Calculated properties

B11 TiAg (space group P4/nmm) / HSE06 / volume 17.3 Å³/atom; vs expt.: TiAg (P4/mmm): volume = 17.17 Å³/atom (diffraction)
rhombohedral barium tantalum nitride BaTaN₂ (space group No. 166) / PBEsol+SOC / density of states within about 0.2 eV of the Fermi level 0.374 states/eV per atom / mean Fermi velocity 5.675 10⁵ m/s
hexagonal intermetallic AuSn (space group No. 187) / PET-OMat-S (machine-learned potential) / lowest optical phonon at the zone centre (negative if imaginary) 62.97 cm⁻¹
trigonal Ba₂NH (space group No. 164) / GLLB-SC / computed band gap 3.31 eV